DFT results

As measured, Co2FeGe (Fm-3m) has a saturation moment per atom of 1.385 μB (full-Heusler). vdW-DF-cx predicts that Heusler Co2FeGe has a total magnetic moment per atom of 1.4 μB/atom.

PBEsol predicts that Ba2BiFeS5 (space group Pnma, No. 62) (remark: in its own antiferromagnetic order) has a total magnetic moment per atom of 0.0 μB/atom.

BEEF-vdW gives Eu2O2(SO4) (europium oxysulfate) (space group C2/c, No. 15) a total magnetic moment per atom of 1.3 μB/atom.

r2SCAN-L predicts that WCl4 (tungsten(IV) chloride) (space group C2/m, No. 12) has a total magnetic moment per atom of 0.0 μB/atom.

vdW-DF3-opt2 predicts that EuCdGeSe4 (space group Ama2, No. 40) (remark: in its own antiferromagnetic order) has a total magnetic moment per atom of 0.0 μB/atom.

When ZrZn2 (Fd-3m) is measured, the saturation moment per atom is 0.0567 μB (low temperature). r2SCAN+rVV10 gives cubic Laves phase ZrZn2 a total magnetic moment per atom of 0.4 μB/atom.

r2SCAN0 gives delta-titanium(II) hydride a total magnetic moment per atom of 0.1 μB/atom.

PBE+D3 gives rutile ruthenia a total magnetic moment per atom of 0.0 μB/atom.

RPBE gives RbCoF3 (rubidium cobalt trifluoride) (space group Pm-3m, No. 221) (remark: in its own antiferromagnetic order) a total magnetic moment per atom of 0.0 μB/atom.

optB88-vdW gives Sc3CrO6 (space group R-3, No. 148) a total magnetic moment per atom of 0.3 μB/atom.

vdW-DF-cx predicts that LaOs4Sb12 (space group Im-3) has a total magnetic moment per atom of 0.0 μB/atom.

Experimentally, CoPt3 (Pm-3m) has a saturation moment per atom of 0.61 μB. HSEsol predicts that CoPt3 (space group Pm-3m, No. 221) has a total magnetic moment per atom of 0.8 μB/atom.

optB88-vdW gives chromium germanium carbide MAX phase (remark: in its own antiferromagnetic order) a total magnetic moment per atom of 0.0 μB/atom.

LDA predicts that trirutile cobalt(II) tantalate has a total magnetic moment per atom of 0.3 μB/atom.

As measured, EuSe (Fm-3m) has a saturation moment per atom of 3.35 μB (NaCl type, 0 K, ferromagnetic state in applied field). RPBE predicts that rock-salt europium monoselenide has a total magnetic moment per atom of 3.5 μB/atom.

In the lab, Co3Sn2S2 (R-3m) shows a net moment of 0.129 μB/atom (roughly, at 2 K, by SQUID magnetometry, on a single crystal). LDA predicts that shandite-type Co3Sn2S2 has a total magnetic moment per atom of 0.1 μB/atom.